{"compound": "TaRu2Al", "space_group": "P4/mmm, tetragonal", "method": "r2SCAN", "formation energy per atom [eV per atom]": -0.76}
{"compound": "SrMoS4", "space_group": "I41/a, tetragonal", "method": "PBEsol", "formation energy per atom [eV per atom]": -0.93}
{"compound": "TaRuGe", "space_group": "P4/nmm, tetragonal", "method": "PBEsol", "ρ(300 K) [μΩ·cm]": 34.9}
{"compound": "rock-salt PbSe", "system": "at 8 GPa", "measured": "PbSe (Fm-3m) at ambient pressure: volume = 28.67 Å³/atom (298 K, diffraction)", "method": "GFN1-xTB (tight binding)", "average volume per atom [Å^3/atom]": 24.2}